Formula & Symmetry & System & experiment & Functional & Remark & Result \\
\hline
NbWS2Se2 & P3m1 & chromium substitutional on tungsten, site fraction 1/4 & - & rev-vdW-DF2 & doubtful & average DOS within approximately ±0.4 eV of the Fermi level 0.396 states/eV per atom \\
TiZrS3Se & P3m1 & lutetium substitutional on zirconium, site fraction 1/4 & - & LDA & doubtful: it includes the strain energy of another functional's geometry & ΔE_sub 0.36 eV \\
MgZr3 & Pm-3m & - & - & PBEsol & - & average DOS within approximately ±0.2 eV of the Fermi level 1.009 states/eV per atom \\
LiRh & P-6m2 & - & - & TPSS & doubtful & average DOS within approximately ±0.4 eV of the Fermi level 0.653 states/eV per atom \\
sellaite (MgF2) & - & (0 0 1)-oriented surface, thickness t = 10.8 Å & - & PBE & - & E_surf 0.96 J/m^2 \\
wurtzite GaSb (10-10) surface & P63mc & thickness t = 15.2 Å & - & PBE & - & average nearest-neighbor distance ⟨dNN⟩ 2.667 Å; height difference between the highest and lowest nuclei in the film 13.23 Å; minimum interatomic distance 2.609 Å \\
Al2Ga2PSb3 & Amm2 & - & - & r2SCAN & - & calculated bandgap 0.50 eV \\
GaTeCl & Pnnm & sheet, 1-layer-thick film & - & HSE06@PBE & - & ionization potential 7.03 eV \\
HfZrS4 & P2/m & sheet, 1 layer & - & MACE-MPA-0+D3(BJ) (machine-learned potential) & - & ΔHf -1.57 eV/atom \\
Cd3ZnTeSe3 & Amm2 & - & - & r2SCAN & - & cell volume per atom 28.8 A^3/atom \\
orthorhombic GeS & Pnma & sheet, 3 layers & GeS (orthorhombic (GeS-type, Pnma)): ionisation energy = 5.7 eV (photoemission) & PBE0@PBE & - & ionization potential 5.58 eV \\
Li2TaNbO6 & Amm2 & neutral O vacancy (next to 2 Li and 1 Ta), 30-atom cell & - & PBE & - & average outward breathing displacement of the defect's nearest neighbours 0.546 Å; maximum host-atom displacement Δr_max 0.743 Å \\
HfO2 & P42/nmc & - & HfO2 (phase not stated): band gap = 5.8 eV (approximate) & GLLB-SC & - & calculated bandgap 7.82 eV \\
clinopyroxene MgGeO3 & - & - & MgGeO3 (phase not stated): formation enthalpy = -2.5046 eV/atom (298 K) & PBE+D3(BJ) & doubtful: it includes the strain energy of another functional's geometry & ΔHf -2.19 eV/atom \\
Li4CdP2 (11-20) surface & R-3m & thickness t = 10.9 Å & - & PBE & - & average nearest-neighbor distance ⟨dNN⟩ 2.449 Å; height difference between the highest and lowest nuclei in the film 8.867 Å \\
Sc3B5As8 & Pm & Se substituting for As (site 8 of 8), 1 in 16 & - & PBE & doubtful: it includes the strain energy of another functional's geometry & ΔE_sub -0.64 eV \\
Mo3B2 & P4/mbm & - & - & r2SCAN & - & average DOS within approximately ±0.4 eV of the Fermi level 0.486 states/eV per atom \\
Pt3CoSi4 & Cmc21 & - & - & PBE & - & ΔHf -0.62 eV/atom \\
ThPd2H2 (11-20) surface & P6/mmm & thickness t = 4.6 Å & - & PBEsol & - & calculated bandgap 0.00 eV \\
Ni2SbPS6 & P31m & sheet, 1-layer-thick film & - & rev-vdW-DF2 & - & average nearest-neighbor distance ⟨dNN⟩ 2.219 Å; geometric thickness (center to center of the outermost atoms) 3.392 Å; unit-cell parameter a 5.937 Å \\
HfSn2S5Se & - & sheet & - & LDA & - & ionization potential 6.28 eV \\
PdPtCd4Mg2 & Pmm2 & - & - & PBEsol & - & average DOS within approximately ±0.4 eV of the Fermi level 0.377 states/eV per atom \\
Ti3CN2 (1 0 0) surface & C2/m & thickness t = 4.5 Å & - & r2SCAN & - & WF 3.74 eV \\
CsRbKCrF6 & F-43m & neutral cesium-on-rubidium antisite, cell size N_atoms = 40 & - & PBEsol & - & cell spin magnetic moment 12 μ_B; largest atomic spin magnetic moment 2.349 μ_B \\
ordered W0.75Mo0.25 (0 1 0) surface & Cmmm & thickness t = 8.9 Å & - & PBE & - & average DOS within approximately ±0.2 eV of the Fermi level 0.680 states/eV per atom \\
ordered InP0.5As0.5 & P-4m2 & neutral phosphorus-on-indium antisite, cell size N_atoms = 32 & - & rSCAN & - & calculated width of the largest electronic gap close to EF 0.354 eV; calculated highest occupied to lowest unoccupied eigenvalue gap 0.354 eV \\
TaWS4 & Pmma & sheet, 1 layer & - & PBE+D3(BJ) & - & cleaving energy 0.57 J/m^2 \\
Sn4As3 & R-3m & neutral tin self-interstitial, tin-rich, 28 atoms/cell & - & PBEsol & doubtful & ΔEf 1.74 eV \\
layered hexagonal ScN (11-20) surface & - & thickness t = 9.2 Å & - & PBEsol & - & ionization potential 3.08 eV \\
MgCd2Zn3O6 & R3 & - & - & PBEsol & - & cell volume per atom 13.1 A^3/atom \\
Ti4C3 & R-3m & Hg substituting for Ti (site 2 of 2), 1 in 16 & - & PBE & doubtful: it includes the strain energy of another functional's geometry & ΔE_sub 3.68 eV \\
Ru3Pt (1 0 0) surface & Imm2 & thickness t = 4.1 Å & - & PBEsol & - & E_surf 3.12 J/m^2 \\